Computed values

At the r2SCAN level, Mn₂FeB₄ in No. 71 shows a volume of 8.2 Å³/atom.

At the PBEsol level, MgAuIn in No. 216 shows a volume of 22.1 Å³/atom.

At the r2SCAN level, MgTaON in No. 186 shows a volume of 10.1 Å³/atom.

At the r2SCAN level, Ni₂Si₅P₇ in No. 5 shows a volume of 17.3 Å³/atom.

According to r2SCAN+rVV10, RbLiO in No. 129 has a volume of 14.9 Å³/atom. As measured, RbLiO (Pnma) has a volume of 17.11 Å³/atom (diffraction).

According to rev-vdW-DF2, HfZrF₈ in No. 5 has a volume of 11.5 Å³/atom.

At the r2SCAN level, rock-salt yttrium arsenide shows a volume of 24.7 Å³/atom. As measured, it has a volume of 24.21 Å³/atom (diffraction).

According to r2SCAN, VPt3 in Pm-3m has a volume of 14.8 Å³/atom. Experiment gives it a volume of 14.59 Å³/atom (diffraction).

According to r2SCAN, La₃Th₅P₈ in No. 12 has a volume of 26.1 Å³/atom.

According to r2SCAN, CaAg₂ in No. 74 has a volume of 23.0 Å³/atom. In the lab, it shows a volume of 23.05 Å³/atom (diffraction).

At the PBE level, MnFe₂IrSi₂ in No. 164 shows a volume of 11.8 Å³/atom.

At the r2SCAN level, SrCu2S2 in P-3m1 shows a volume of 18.5 Å³/atom.

According to r2SCAN, TmHg₂Zn in No. 225 has a volume of 20.7 Å³/atom.

According to rev-vdW-DF2, Ge4Te2SeS in Cm has a volume of 24.8 Å³/atom.

According to PBEsol, BiWO₃ in No. 221 has a volume of 12.7 Å³/atom.

According to r2SCAN, ThHfO₄ in No. 14 has a volume of 13.7 Å³/atom.

According to r2SCAN, TlAgTe in No. 129 has a volume of 29.7 Å³/atom. When TlAgTe (Pnma) is measured, the volume is 27.44 Å³/atom (diffraction).

According to r2SCAN+rVV10, CaPtN in No. 123 has a volume of 16.3 Å³/atom.

According to PBE, NaMg₂As₂H in No. 99 has a volume of 24.0 Å³/atom.

According to r2SCAN+rVV10, SrCdSbP in No. 129 has a volume of 26.0 Å³/atom.

At the r2SCAN+rVV10 level, MgGeSb₂ in No. 115 shows a volume of 31.1 Å³/atom.

At the r2SCAN level, LiMgPt2Sb2 in R3m shows a volume of 20.1 Å³/atom.

At the PBEsol level, SrMg2Cd in Fm-3m shows a volume of 25.3 Å³/atom.

According to r2SCAN, KCuHfTeS2 in Cmcm has a volume of 25.4 Å³/atom.